Task: estimate the r2SCANh result for orthorhombic bismuth tungstate in Pca21.
Answer: cell volume per atom 13.8 Å3/atom
Experimentally, it has a volume of 13.55 Å³/atom (diffraction).

Q: What does vdW-DF-cx give for disodium octaborate in P21/c?
A: The formation energy per atom is -2.46 eV atom⁻¹.
Experimentally, it has a formation enthalpy of -5902.8 kJ/mol (298 K).

Q: What does r2SCANh give for 2H-SnS2 in P-3m1 (remark: the highest of several in any direction)?
A: The zone-center LO phonon frequency is 364 cm⁻¹.

Q: What does DFT-HSE06 give for LiCAF in P-31c?
A: The calculated minimum direct energy gap is 10.15 eV.
Experimentally, LiCaAlF6 (P-31c) has a band gap of 12.65 eV (single crystal, synchrotron VUV reflection and luminescence excitation spectra).